Computed values

AM05 gives LaNiZn [P31m] a density of states within about 0.4 eV of the Fermi level of 0.683 states/eV per atom.
r2SCAN predicts that an ordered Cd0.6Zn0.4S0.6Se0.4(11-20) slab [R3m] (slab thickness = 4.0 Å) has an ionization potential of 6.18 eV.
PBE gives LaYGa2O6 [I-42m] a formation energy of -2.58 eV per atom.
PBEsol gives a CoAgCu(11-20) slab [P3m1] (slab thickness = 5.3 Å) (remark: not the ground state) a theoretical band gap of 0.00 eV.
PBE gives an ordered Ba0.5Ca0.5ZrO3(100) slab [Imm2] (slab thickness = 5.9 Å) a mean distance to the nearest neighbour of 2.087 Å, a distance between the film's outermost nuclei of 4.705 Å and a shortest distance between two atoms of 1.946 Å.
PBEsol predicts that a BAlAsBi(11-20) slab [R3m] (slab thickness = 3.9 Å) has a mean distance to the nearest neighbour of 2.181 Å, a distance between the film's outermost nuclei of 2.503 Å and a shortest distance between two atoms of 2.010 Å.
PBEsol predicts that the (110) surface plane of hafnon (hafnium silicate) (slab thickness = 11.6 Å) has an ionization potential of 7.92 eV.
PBEsol gives Sn3GeO8 [Cmmm] a theoretical widest gap near the Fermi level of 0.935 eV and a theoretical gap between filled and empty levels of 0.935 eV.
optB88-vdW predicts that Co3NiSi4 [R3] has a density of states within about 0.4 eV of the Fermi level of 0.336 states/eV per atom.
PBEsol gives Pt3Au [C2/c] a lattice constant a of 9.689 Å, a lattice constant b of 5.584 Å, a lattice constant c of 4.833 Å, a density of 21.05 g/cm³, a mean distance to the nearest neighbour of 2.764 Å and a β of the conventional cell of 109.3 °.
PBEsol predicts that a HfSiO(100) slab [P4/nmm] (slab thickness = 8.2 Å) has a surface energy of 1.20 J/m².
r2SCAN+rVV10 gives the (100) surface of Si5C [I-4m2] (5.4 Å film, hydrogen-capped) an ionization potential of 4.25 eV.
r2SCAN predicts that a PdSeS(010) slab [Pca21] (slab thickness = 17.6 Å) has a surface energy of 0.57 J/m².
PBE0@PBE predicts that the (010) surface of Ta2O5 [Cmmm] (19.5 Å film) has an electron affinity of 3.77 eV. Experiment gives Ta2O5 (phase not stated) an electron affinity of 3.3 eV.
PBEsol predicts that the (111) surface of L12 Fe3Pt [Pm-3m] (4.3 Å film) has a net magnetic moment of 2.34 μB per atom.
PET-OMAD-S+D3(BJ) (machine-learned potential) predicts that the neutral C_i defect in SnSi5C6 [Cm] (24-site supercell, all Δμ = 0 relative to the elemental phases) has a formation energy of 5.45 eV.
PBE predicts that a monoclinic zirconia(100) slab (slab thickness = 5.1 Å) has an electron affinity of 3.93 eV. Measurements on ZrO2 (phase not stated) find an electron affinity of 2.5 eV.
PBE predicts that FeCoNi2B4 [Pm] (remark: doubtful: the average over energy may be far from the value at the Fermi level itself, and can even change the other way) has a density of states within about 0.4 eV of the Fermi level of 0.392 states/eV per atom.
PBE gives AlB3As4 [P-43m] a bulk modulus of 105 GPa.
PET-OMAD-S (machine-learned potential) gives the (11-20) surface of SrCaSTe [R3m] (8.8 Å film) a surface energy of 0.66 J/m².
PBEsol predicts that ordered Hf0.25Ti0.75O2 [Pm] has a volume of 17.5 Å³ per atom.
MACE-MPA-0 (machine-learned potential) predicts that SrCaCu3O5 [Imm2] has a formation energy of -1.59 eV per atom.
LDA gives a cubic lanthanum dihydride(110) slab (slab thickness = 9.9 Å) a theoretical band gap of 0.00 eV. When bulk LaH2 (Fm-3m) is measured, the band gap is 0 eV (a metal, no gap).
HSE03 predicts that a freestanding sheet of BiSbSeTe2 [P2/m] (3-layer-thick film) has an electron affinity of 4.46 eV.
HSE06@PBE predicts that a sheet of PbSnI6 [R3] (1 layer) has a theoretical band gap of 1.52 eV.
r2SCAN predicts that the W_Ru defect in rutile ruthenium dioxide (1 of 8 replaced) has a density of states within about 0.4 eV of the Fermi level of 0.553 states/eV per atom.
PBE predicts that rock salt nickel hydride (remark: doubtful) has a density of states within about 0.2 eV of the Fermi level of 0.419 states/eV per atom.
revPBE gives a PdInSn(11-20) slab [P3m1] (slab thickness = 5.1 Å) a work function of 4.08 eV.
r2SCAN predicts that a SrCu4As2(10-10) slab [R-3m] (slab thickness = 6.1 Å) has a density of states within about 0.2 eV of the Fermi level of 0.339 states/eV per atom.
LDA predicts that the (110) surface of CsTlClI [P4mm] (7.0 Å film) (remark: doubtful: it includes the strain energy of another functional's geometry) has a surface energy of 0.12 J/m².
PBEsol gives the As_In defect (site 2 of 2) in ordered In0.5Ga0.25Al0.25N [I-4] (1 of 8 replaced) a lattice constant a of 4.736 Å, a lattice constant c of 9.268 Å, a mean distance from the doped site to its 4 nearest neighbours of 2.143 Å and a change in volume per atom of 0.057 %.
PET-OMat-S (machine-learned potential) gives Mg3Cd3Te5Se [Cm] a formation energy of -0.70 eV per atom.